Calculated properties

Formula & Symmetry & Theory & Volume [Å^3/atom] & lab value \\
\hline
triclinic TeSO$_5$ & #2 & HSE06 & 14.2 & - \\
Bi2O2(TeO3) & Aem2 & r2SCANh & 16.7 & volume = 16.48 Å³/atom (diffraction) \\
tetragonal silicon disulfide & - & r²SCAN & 22.4 & volume = 21.34 Å³/atom (diffraction) \\
monoclinic InGa$_2$Te$_3$ & #12 & LDA & 30.0 & - \\
Ho4As3S & I4/mmm & r²SCAN & 23.2 & - \\
orthorhombic HfZr$_7$ & #71 & r²SCAN & 23.1 & - \\
tetragonal Cu$_3$AsTe$_4$ & #121 & r2SCAN+rVV10 & 26.1 & - \\
trigonal Cs$_3$LaSb$_2$O$_6$ & #164 & r2SCAN+rVV10 & 22.9 & - \\